Simulation summary

At the r²SCAN level, SnGeSi2O8 (Pm) (+2.4% uniaxial strain along [001], other dimensions held) shows a mean distance to the nearest neighbour of 1.847 Å, a shortest distance from Sn to its first shell of neighbours of 1.994 Å and a longest distance from Sn to its first shell of neighbours of 2.120 Å.
According to GGA-PBE, indium aluminum nitride (InAl2N3) (P63mc) has a mean electron effective mass of 0.22 m_e.
According to LDA, Si2C3 (I-4m2) (+2.4% uniaxial strain along [001]) has a volume of 9.3 Å³/atom.
At the rev-vdW-DF2 level, Hg2SSe (Amm2) shows a density of 8.976 g/cm³, a mean distance to the nearest neighbour of 2.695 Å, a lattice constant a of 3.829 Å, a lattice constant b of 3.753 Å, a lattice constant c of 13.19 Å and a mean distance from the Hg site to its 5 nearest neighbours of 2.801 Å.
At the GGA-PBE level, Ba2SrTi3O9 (Cmmm) shows a formation energy of -3.10 eV/atom.
At the PBE+D3(BJ) level, P5I2 (R-3m) shows a density of states within about 0.2 eV of the Fermi level of 0.333 states/eV per atom.
At the CHGNet 0.3.0+D3(BJ) (machine-learned potential) level, lead zirconium tin oxide (Pb2ZrSnO6) (R3m) (-1.5% uniaxial strain along [0001]) shows an energy relative to the unstrained cell of 1.011 meV/atom and a uniaxial stress, positive in tension of -1.556 GPa.
At the GGA-PBEsol level, Zn2SeTe (P3m1) shows a formation energy of -0.50 eV/atom.
According to GGA-PBE, Ga4NAs3 (Cmmm) (at 4 GPa) has a density of states within about 0.2 eV of the Fermi level of 0.386 states/eV per atom.
At the PET-OMAD-S (machine-learned potential) level, intermetallic TaNbBi2 (Imm2) (remark: without LO-TO splitting) shows a highest zone-center phonon frequency of 216 cm-1.
According to GGA-PBE, Zn3Mg2S4Se (R3m) (+4.5% uniaxial strain along [11-20]) has a mean electron effective mass of 0.18 m_e.
Experimentally, unstrained LaRu3Si2 (phase not stated) has a band gap of 0 eV (a metal, no gap). At the GGA-PBE level, lanthanum ruthenium silicide (LaRu3Si2) (P6/mmm) (-1.6% biaxial strain in the (0001) plane) shows a computed band gap of 0.00 eV.
According to PET-OMAD-S (machine-learned potential), MgGeN2 (P3m1) (+2% biaxial strain in the (0001) plane) has an energy relative to the unstrained cell of 8.581 meV/atom and a mean in-plane stress, positive in tension of 5.484 GPa.
According to r²SCAN, magnesium cadmium zinc oxide (Mg2CdZn5O8) (Cm) (+1% biaxial strain in the (001) plane) has a longest distance from O to its first shell of neighbours of 2.204 Å and a strain normal to the (001) plane of -1.181 %.
According to PET-OMat-S (machine-learned potential), copper oxide (Cu4O3) (I41/amd) (-1.5% biaxial strain in the (001) plane) has an energy relative to the unstrained cell of 1.843 meV/atom and a mean in-plane stress, positive in tension of -1.590 GPa.
At the PET-MAD-S 1.6+D3(BJ) (machine-learned potential) level, Cd2SeTe (R3m) shows a shear modulus (Hill average) of 14.00 GPa, a Young's modulus (Hill average) of 37.96 GPa, an energy relative to the P3m1 structure of -3.51 meV/atom, a Poisson's ratio (Hill average) of 0.355, a longitudinal speed of sound in a polycrystal of 3.311 km/s and a transverse speed of sound in a polycrystal of 1.568 km/s.
According to PET-OMat-S (machine-learned potential), manganese iron silicide (Mn3FeSi4) (R3) has a volume of 11.4 Å³/atom.
According to MACE-MPA-0 (machine-learned potential), SiSn (P3m1) (-1.5% biaxial strain in the (0001) plane) has an energy relative to the unstrained cell of 3.513 meV/atom and a mean in-plane stress, positive in tension of -1.367 GPa.
According to LDA, Ga2BP3 (Cc) has a computed smallest direct gap of 1.374 eV.
According to GGA-PBEsol, Zn3Al2Ge3N8 (Cmm2) (+0.75% biaxial strain in the (001) plane) has a lattice constant a of 6.415 Å, a lattice constant b of 6.419 Å, a lattice constant c of 8.817 Å, a density of 5.307 g/cm³, a mean distance to the nearest neighbour of 1.861 Å and a shortest distance from Al to its first shell of neighbours of 1.797 Å.
At the PET-MAD-S 1.6 (machine-learned potential) level, a 2D form of Sb2Te3 (remark: without LO-TO splitting) shows a highest zone-center phonon frequency of 180 cm-1.
According to GGA-PBE, CrFeNi2 (Pmmm) (-1.6% biaxial strain in the (001) plane) has a net magnetic moment of 0.00 μB/atom.
At the PBE+U level, lithium silver vanadium fluoride (Li2AgVF6) (P21/c) shows a formation energy of -2.81 eV/atom.
At the GFN1-xTB (tight binding) level, SnSi4C2Ge3 (Cm) shows a density of states within about 0.2 eV of the Fermi level of 0.027 states/eV per atom.
At the Stillinger-Weber (force field) level, Hg3SeTe2 (P3m1) shows a volume of 31.8 Å³/atom.
According to HSE06@PBE, MgCdZn2O4 (Pm) (+1.2% uniaxial strain along [010]) has a computed band gap of 2.34 eV.
Experiment gives AuI (P42/ncm) a volume of 32.48 Å³/atom (diffraction). According to PET-OMAD-S (machine-learned potential), gold iodide (AuI) (P63mc) has a volume of 32.4 Å³/atom.
According to GGA-PBEsol, fluorite-type SnO2 (Fm-3m) (remark: doubtful) has a density of states within about 0.2 eV of the Fermi level of 0.028 states/eV per atom.
According to LDA, Cd6STe5 (P-4m2) (remark: doubtful: it includes the strain energy of another functional's geometry) has a formation energy of -0.39 eV/atom.
At the GGA-PBEsol level, rutile RuO2 (+0.5% uniaxial strain along [001]) shows a lowest optical phonon at the zone centre (negative if imaginary) of 182.2 cm⁻¹.
According to GGA-PBE, strontium titanium tin oxide (Sr2TiSnO6) (I4/m) (at 8 GPa) has a lattice constant a of 5.557 Å, a lattice constant c of 8.016 Å, a density of 5.873 g/cm³, a mean distance to the nearest neighbour of 2.084 Å, a shortest distance from Ti to its first shell of neighbours of 1.947 Å and a longest distance from Ti to its first shell of neighbours of 1.955 Å.
At the PET-MAD-S 1.6 (machine-learned potential) level, Pt3MgN3F3 (Pm) shows a shear modulus (Hill average) of 35.41 GPa and a Young's modulus (Hill average) of 95.02 GPa.